DFT results

r²SCAN+rVV10 run on layered hexagonal (held flat) Ga0.75Sc0.25N with Y on 2.08% of the cation sites, stress-free, one quasi-random Ga35Sc12YN48 cell (remark: not checked against measurements) finished: lattice parameter a = 3.430 Å, c lattice parameter = 4.574 Å
r²SCAN run on CaCuP in P63/mmc finished: lattice parameter a = 4.010 Å, unit-cell parameter c = 7.894 Å [lab value: a = 4.06, c = 7.811 Å (powder XRD)]
LDA run on anatase TiO2 with 1 Ba for Ti and 2 F for O in 16 formula units, lowest arrangement found, stress-free, space group P-4m2, the ideal anatase cell's axes a ≤ b (remark: not checked against measurements) finished: lattice parameter a = 3.743 Å, b-axis length = 3.743 Å, unit cell parameter c = 10.069 Å, volume per f.u. = 35.27 Å^3
GGA-PBEsol run on zinc-blende-type GaN alloyed with Er at a cation fraction of 8.33%, relaxed lattice parameters and positions (zero stress), one Ga44Er4N48 SQS, no configurational averaging (remark: not checked against measurements) finished: lattice parameter a = 4.554 Å
GGA-PBEsol run on zinc blende AlN co-doped with 8.33% Ca and 8.33% Ge on the cation sites, relaxed lattice parameters and positions (zero stress), one Al40Ca4Ge4N48 SQS, no configurational averaging (remark: not checked against measurements) finished: lattice parameter a = 4.449 Å
r²SCAN+rVV10 run on zinc blende GaN co-doped with 16.7% Zn and 16.7% Zr on the cation sites, relaxed lattice parameters and positions (zero stress), one Ga32Zn8Zr8N48 SQS, no configurational averaging (remark: not checked against measurements) finished: lattice parameter a = 4.586 Å
r²SCAN+rVV10 run on B-substituted AlN in the layered hexagonal phase, kept flat, with B at 4.17% cation-site occupancy, epitaxially strained to the (0001) plane of the wurtzite phase at -3% biaxial strain, single Al46B2N48 SQS (remark: not checked against measurements) finished: lattice parameter a = 2.990 Å, c lattice parameter = 4.786 Å
GGA-PBEsol run on aluminum-doped ZrO2 in the polar Pca2_1 phase, Al on 6.25% of cation sites with compensating V_O on 1.56% of O sites, relaxed lattice parameters and positions (zero stress), one Zr30Al2O63 SQS, no configurational averaging (remark: not checked against measurements) finished: lattice parameter a = 5.241 Å, b-axis lattice constant = 5.033 Å, c lattice parameter = 5.058 Å
GGA-PBEsol run on Dy-substituted GaN in the layered hexagonal phase, kept flat, with Dy at 33.3% cation-site occupancy, relaxed lattice parameters and positions (zero stress), one Ga32Dy16N48 SQS, no configurational averaging (remark: not checked against measurements) finished: lattice parameter a = 3.542 Å, c lattice parameter = 4.792 Å
r²SCAN run on Rh2YSi in P6_3/mmc finished: lattice parameter a = 5.516 Å, unit-cell parameter c = 15.046 Å
LDA run on zinc-blende-type GaN alloyed with Yb at a cation fraction of 4.17%, relaxed lattice parameters and positions (zero stress), one Ga46Yb2N48 SQS, no configurational averaging (remark: not checked against measurements) finished: lattice parameter a = 4.483 Å
LDA run on wurtzite GaN with Sc on 50% of the cation sites, (0001) film at +1% biaxial strain, one quasi-random Ga24Sc24N48 cell (remark: not checked against measurements) finished: lattice parameter a = 3.392 Å, c lattice parameter = 4.904 Å
GGA-PBEsol run on rs-GaN with 8.33 cation% Zn and 8.33 cation% Ti, relaxed lattice parameters and positions (zero stress), one Ga40Zn4Ti4N48 SQS, no configurational averaging (remark: not checked against measurements) finished: lattice parameter a = 4.233 Å
r²SCAN+rVV10 run on boron-doped Al0.67Sc0.33N, rocksalt phase, doping level 2.08% of cation sites, relaxed lattice parameters and positions (zero stress), one Al31Sc16BN48 SQS, no configurational averaging (remark: not checked against measurements) finished: lattice parameter a = 4.216 Å
r²SCAN+rVV10 run on anatase-type TiO2 with Te occupying 3 of the Ti sites in 8 formula units, SG P1, 1 SQS cell, unstressed, ideal-anatase axes a ≤ b (remark: not checked against measurements; the anatase cell is partly reconstructed) finished: lattice parameter a = 3.645 Å, b-axis length = 3.827 Å, unit cell parameter c = 11.230 Å, volume per f.u. = 38.41 Å^3, maximum lattice angle deviation from 90° = 10.7 degrees
r²SCAN run on random zinc-blende InP0.5As0.5 alloy finished: lattice parameter a = 6.007 Å, As-In bond length (average) = 2.634 Å, In-P bond length (average) = 2.569 Å
r²SCAN run on Al3Ni2Y in P6/mmm finished: lattice parameter a = 8.978 Å, unit-cell parameter c = 4.045 Å [lab value: a = 9.02, c = 4.07 Å (HoNi2.6Ga2.4 type)]
LDA run on zinc-substituted bulk GaN in the graphite-like hexagonal phase (sheets held planar, 6.25% of cations substituted, compensated by removing 2.08% of the nitrogen), relaxed lattice parameters and positions (zero stress), one Ga45Zn3N47 SQS, no configurational averaging (remark: not checked against measurements) finished: lattice parameter a = 3.296 Å, c lattice parameter = 4.637 Å
LDA run on rutile TiO2 with 2 Al for Ti and 1 O vacancy in 8 formula units, lowest arrangement found, (101) film strained 50% of the way to the lattice of IrO2, space group P1, the ideal rutile cell's axes (remark: not checked against measurements) finished: lattice parameter a = 4.532 Å, b-axis length = 4.472 Å, unit cell parameter c = 2.930 Å, volume per f.u. = 29.68 Å^3, maximum lattice angle deviation from 90° = 1.7 degrees
GGA-PBEsol run on perovskite CaTiO3 with 5 Sn for Ti in 8 formula units, one quasi-random cell, stress-free, space group P1, pseudocubic axes a ≤ b ≤ c (remark: not checked against measurements) finished: lattice parameter a = 3.891 Å, b-axis length = 3.901 Å, unit cell parameter c = 3.908 Å, volume per f.u. = 59.30 Å^3, average inter-octahedral bond angle at the shared anions = 148.1 degrees, maximum lattice angle deviation from 90° = 1.7 degrees
LDA run on zinc-blende-type AlN alloyed with B at a cation fraction of 20.8%, relaxed lattice parameters and positions (zero stress), one Al38B10N48 SQS, no configurational averaging (remark: not checked against measurements) finished: lattice parameter a = 4.191 Å
GGA-PBEsol run on hexagonal wurtzite Al0.75Sc0.25N with 4.17% anion-site As doping, relaxed lattice parameters and positions (zero stress), one Al36Sc12N46As2 SQS, no configurational averaging (remark: not checked against measurements) finished: lattice parameter a = 3.260 Å, c lattice parameter = 5.038 Å
LDA run on rutile cell of 8 TiO2 formula units with 2 Ti replaced with La and 2 Li inserted interstitially, lowest arrangement found, stress-free, space group Ima2, the ideal rutile cell's axes a ≤ b (remark: not checked against measurements) finished: lattice parameter a = 4.808 Å, b-axis length = 4.808 Å, unit cell parameter c = 3.292 Å, volume per f.u. = 37.68 Å^3, maximum lattice angle deviation from 90° = 8.0 degrees
LDA run on zinc blende GaN co-doped with 8.33% Zn and 8.33% Si on the cation sites, relaxed lattice parameters and positions (zero stress), one Ga40Zn4Si4N48 SQS, no configurational averaging (remark: not checked against measurements) finished: lattice parameter a = 4.435 Å